At the GGA-PBEsol level, Pt5In (1 0 0) (C2/m, #12) (slab thickness = 9.2 Å) shows a work function φ of 5.38 eV.
According to GGA-PBEsol, a neutral Rh vacancy (next to 12 Rh) in WRh7 (Fm-3m) (32-atom cell) has a density of states within about 0.4 eV of the Fermi energy of 1.069 states/eV per atom.
According to HSE06 hybrid DFT, the (010) surface of HgTl2SnI4 (C2/m) (4.6 Å film) has a surface energy per unit area of 0.07 J/m2.
At the GGA-PBEsol level, the Mg_In defect (site 1 of 2) in indium antimonide-IV (Cmcm, #63) (1 of 12 replaced) (remark: doubtful) shows a density of states within about 0.4 eV of the Fermi energy of 0.356 states/eV per atom.
According to r²SCAN+SOC, HfTiNbSi6 (Imm2, #44) (remark: doubtful: it includes the strain energy of another functional's geometry) has an E_form of -0.34 eV/atom.
At the r2SCAN meta-GGA level, Hf5NbRu6 (0 0 1) (Immm, #71) (slab thickness = 13.6 Å) shows an average nearest-neighbour interatomic distance of 2.701 angstrom, a vertical distance between the film's topmost and bottommost nuclei of 11.55 angstrom and a smallest interatomic separation of 2.536 angstrom.
According to PET-OMat-S+D3(BJ) (machine-learned potential), the As_P defect (8-fold site) in Sr2HgP2 (Cmc21, #36) (1 of 12 replaced) has a substitution energy of -0.08 eV.
At the GGA-PBEsol level, CoAl3 (1 0 0) (P42/mnm, #136) (slab thickness = 15.5 Å) shows a density of states within about 0.2 eV of the Fermi energy of 0.447 states/eV per atom.
According to HSE06 hybrid DFT, Mg2Cd2STe3 (C2, #5) has a theoretical maximum bandgap in the neighbourhood of the Fermi energy of 2.279 eV and a theoretical E_LUMO − E_HOMO of 2.279 eV.
According to r2SCAN meta-GGA, Ca2Cu3Ga (P63/mmc, #194) has a density of states within about 0.4 eV of the Fermi energy of 0.425 states/eV per atom.
At the r2SCAN meta-GGA level, Cd2HgZn3S6 (P3m1, #156) shows a lattice parameter a of 3.968 angstrom and a unit-cell edge length c of 19.75 angstrom.
According to Stillinger-Weber (force field), Cd3ZnS3Te (Cm, #8) has a bulk modulus B of 63 GPa.
According to GGA-PBEsol, the La_Ca defect in BaSrCa2Pt (P2/m, #10) (1 of 12 replaced) has a density of states within about 0.4 eV of the Fermi energy of 0.847 states/eV per atom.
At the GGA-PBEsol level, V8Co (1 1 0) (I4/mmm, #139) (slab thickness = 12.3 Å) shows a work function φ of 4.92 eV.
At the HSE06+D3 level, a two-dimensional structure of GaAlSe3 (Cmc21, #36) (2L) shows an average nearest-neighbour interatomic distance of 2.410 angstrom, a thickness t measured between outermost atomic centres of 17.06 angstrom and an average layer-to-layer distance of 9.892 angstrom.
According to r²SCAN+rVV10, Zn substituting for Ca in CaCu2O3 (Pmmn) (1 in 8) has a density of states within about 0.4 eV of the Fermi energy of 0.275 states/eV per atom.
According to MS-B86bl, InAu2Sb (P-6m2, #187) has a theoretical Eg of 0.00 eV.
At the r2SCAN meta-GGA level, Ti substituting for La in hexagonal La2O3 (P-3m1) (1 in 18) (remark: doubtful: the run may have ended in a false, metastable or unconverged electronic or spin state) shows a highest spin magnetic moment among all atomic sites of 0.553 μB.
According to rVV10, Li2ZnSi (0001) (P63/mmc, #194) (slab thickness = 8.1 Å) has a work function φ of 2.43 eV.
At the r²SCAN+D3(BJ) level, the Rb_i^{0} defect in RbO8 (P4/mmm, #123) (36-atom host supercell) shows a density of states within about 0.4 eV of the Fermi energy of 0.444 states/eV per atom.
According to r2SCAN meta-GGA, a neutral P vacancy in YCo2P2 (P-3m1) (30-atom cell) has a density of states within about 0.4 eV of the Fermi energy of 0.688 states/eV per atom.
According to AM05, the (11-20) surface of CaMg2PBi (P3m1) (4.5 Å film) has a theoretical Eg of 1.45 eV.
At the PET-OMat-S (machine-learned potential) level, CoNi2Cu (P4/mmm, #123) shows an elastic tensor component C44 of 118.3 GPa, a Poisson's ratio (Voigt–Reuss–Hill average) of 0.300, an isotropic aggregate VP of 5.687 km/s, a polycrystalline shear wave velocity of 3.038 km/s and an elastic-constant Debye temperature TD of 454.1 K.
At the GGA-PBEsol level, a (001) film of LaSi (about 12 Å thick, with Y for the outermost La) shows a density of states within about 0.2 eV of the Fermi energy of 0.932 states/eV per atom.
According to GGA-PBEsol, the O_i^{0} defect in CuAl4 (I4/mmm, #139) (in the aluminum-rich limit, using a cell of 25 atoms) has a defect formation energy of -3.36 eV.
At the GGA-PBEsol level, Ba2GaSe (0 0 1) (Cmcm, #63) (slab thickness = 6.8 Å) shows a density of states within about 0.2 eV of the Fermi energy of 0.672 states/eV per atom.
At the HSE06 hybrid DFT level, the v_Al^{0} defect in CaMgAl4 (F-43m, #216) (vs. pure elements, 48 atoms/cell) (remark: doubtful: it includes the strain energy of another functional's geometry) shows a defect formation energy of 0.77 eV.
At the r2SCAN meta-GGA level, the Se_Fe defect in α-bismuth ferrite (1 of 8 replaced) (remark: doubtful: the moment doesn't fit the electron count, so bands are partly filled on this k-mesh) shows a total magnetic moment per cell of 5.362 μB and a highest spin magnetic moment among all atomic sites of 3.840 μB.
At the DFT-LDA level, a two-dimensional structure of ZrPt2S6 (C2/m, #12) (1L nanosheet) shows an electron affinity of 5.05 eV.
At the GGA-PBEsol level, 1T-Li2NiO2 shows an average volume per atom of 8.2 Å^3/atom. Measurements on Li2NiO2 (Immm) find a volume of 9.39 Å³/atom (diffraction).
At the r2SCAN meta-GGA level, L12 FePd3 shows an average volume per atom of 14.4 Å^3/atom.
At the r²SCAN+rVV10 level, N substituting for O in MoOCl3 (C2) (1 in 6) (remark: doubtful: the result may have an error that comes from the set-up or the analysis) shows a highest spin magnetic moment among all atomic sites of 0.473 μB.